Calculated properties

When C6H4BBrO2 (C2/c) is measured, the volume is 12.09 Å³/atom (120 K, diffraction). When monoclinic C6H4BBrO2 (No. 15) is calculated with PET-OMAD-S+D3(BJ) (machine-learned potential), the atomic volume is 11 A^3/atom. When Cd3NbAu4 (P4/mmm) is calculated with HISS, the minimum optical phonon frequency ω_min at the Γ point (imaginary modes negative) is 36.87 cm-1. We ran PET-OMat-S (machine-learned potential) on ScAgSn2Se4 (P-1) (P2/m order) and found that its atomic volume is 25 A^3/atom. As measured, PtS (P42/mmc) has a band gap of 0.64 eV (thermal gap). We ran DFT (PBEsol) on cubic PtS (No. 216) and found that its calculated energy gap is 0.0 eV. We ran r2SCAN meta-GGA on monoclinic Ba2Os3O8 (No. 12) and found that its average DOS within approximately ±0.4 eV of the Fermi level is 0.551 states/eV per atom. We ran HSE06+D3 on C14H8Se2 (P21/c) (at 3 GPa) and found that its maximum first-shell bond length around selenium is 1.863 Å and its ΔV/V_0 is -16.10 %. We ran DFT (PBEsol) on tetragonal TaTiCo4Al2 (No. 123) (remark: doubtful) and found that its magnetocrystalline anisotropy energy (positive for an easy axis) is 0.013 meV atom⁻¹ and its K_u is 0.175 MJ/m³. We ran MS-PBEl on tetragonal LaFeSi3 (No. 107) (uniaxial [110] strain of -4.5%) and found that its atomic volume is 16 A^3/atom. We ran DFT (PBEsol) on monoclinic Y4SnAsS2 (No. 10) (in the Y4SnSbS2 lattice) and found that its K_0 is 65 GPa. We ran vdW-DF2 on orthorhombic AlBiTe (No. 36) (in the AlBiSe lattice) and found that its average DOS within approximately ±0.2 eV of the Fermi level is 0.215 states/eV per atom. We ran DFT (PBEsol) on orthorhombic Ti3PbO (No. 63) and found that its atomic volume is 15 A^3/atom. When HP1-SiS2 (uniaxial [001] strain of -1.2%) is calculated with r²SCAN+D3(BJ), the electron effective mass is 0.56 m₀.